{"formula": "LaCaI5", "sg": "Cmcm, orthorhombic", "xc": "r2SCAN+rVV10", "ΔE_f [eV/atom]": -1.8}
{"formula": "chalcopyrite CdSiAs2", "xc": "r2SCAN+rVV10", "ΔE_f [eV/atom]": -0.2, "lab value": "formation enthalpy = -74.5 kJ/mol"}
{"formula": "FeSbTe", "sg": "P21/c, monoclinic", "xc": "r²SCAN", "ΔE_f [eV/atom]": 0.0}
{"formula": "AsTeSe2", "sg": "P1, triclinic", "xc": "r2SCAN+D4", "ΔE_f [eV/atom]": 0.0}
{"formula": "CaHI", "sg": "P4/nmm, tetragonal", "xc": "r2SCAN+rVV10", "ΔE_f [eV/atom]": -1.3}
{"formula": "Aurivillius-phase Ta2Bi2SrO9", "sg": "Cmc21, orthorhombic", "xc": "r²SCAN", "ΔE_f [eV/atom]": -2.6}
{"formula": "orthorhombic HfSrO3", "sg": "Pnma, orthorhombic", "xc": "r²SCAN", "ΔE_f [eV/atom]": -3.7, "lab value": "formation enthalpy = -1784 kJ/mol (298 K, Kubaschewski's thermochemical tables)"}
{"formula": "InTcHf2", "sg": "Fm-3m, cubic", "xc": "r²SCAN", "ΔE_f [eV/atom]": -0.3}
{"formula": "rhombohedral WLaN3", "xc": "r²SCAN", "ΔE_f [eV/atom]": -1.2}
{"formula": "B2 CdCa", "sg": "Pm-3m, cubic", "xc": "r²SCAN", "ΔE_f [eV/atom]": -0.4}
{"formula": "Ga2CuAgSe4", "sg": "I-4, tetragonal", "xc": "r²SCAN", "ΔE_f [eV/atom]": -0.5}
{"formula": "Hg3Li4Sb", "sg": "Im-3m, cubic", "xc": "r2SCAN+rVV10", "ΔE_f [eV/atom]": -0.4}